Simulation summary

Compound & Space group & Case & Functional & Result & expt. \\
\hline
molybdenum disilicide (MoSi$_2$) & P4/mmm & - & MS2 & DOS near E$_F$ (about ±0.2 eV) 0.502 states/eV per atom; average v$_F$ 3.195 10⁵ m/s & - \\
CoSnSi & P2$_1$/m & - & DFT-PBEsol & minimum optical phonon frequency ω$_{min}$ at the Γ point (imaginary modes negative) 96.52 cm⁻¹ & - \\
RbKAuAs & P2$_1$/m & - & DFT (r2SCAN) & calculated direct gap E$_g$,dir 1.220 eV & - \\
2H-tantalum(IV) sulfide & - & +1.5% uniaxial strain along [11-20] & r2SCAN+D3(BJ)-ATM & cell volume per atom 20 Å3/atom & unstrained TaS2 (P63/mmc): volume = 19.18 Å³/atom (diffraction) \\
BaTaO3 & Cmmm & on the lattice of SrTaO3 & hybrid DFT (HSE06) & DOS near E$_F$ (about ±0.4 eV) 0.189 states/eV per atom & - \\
Li$_{12}$BiSb$_3$ & Pm-3m & - & DFT (r2SCAN) & orientationally averaged effective hole mass (harmonic average) 0.280 m_0; mixing enthalpy with respect to Fm-3m Li$_3$Sb and Fm-3m Li$_3$Bi 0.578 meV per atom & - \\
Pb$_2$AlNbO$_6$ & Fm-3m & +3.6% shear strain between [001] and [110] & r2SCAN+rVV10 & E$_{strain}$ 5.665 meV per atom; shear stress τ 4.212 GPa & - \\
BeHgSn$_2$As$_4$ & I-42m & - & DFT (r2SCAN) & minimum optical phonon frequency ω$_{min}$ at the Γ point (imaginary modes negative) 46.21 cm⁻¹ & - \\
stibnite antimony(III) sulfide & Pnma & +1.5% biaxial strain in the (001) plane & r2SCAN+D4 & E$_{strain}$ 2.101 meV per atom; average of the two in-plane principal stresses (tension taken as positive) 0.895 GPa & - \\
In5PAsSb3 & Imm2 & - & PET-OMAD-S (machine-learned potential) & Debye characteristic temperature from elastic data 204.4 K & - \\
Zn$_6$S$_3$Te$_2$Se & C2 & - & AM05 & average electron effective mass 0.13 m_0 & - \\
beta-cristobalite silicon dioxide & I-42d & -1% uniaxial strain along [110] & BKS (force field) & cell volume per atom 17 Å3/atom & unstrained SiO2 (P3121): volume = 12.56 Å³/atom (diffraction) \\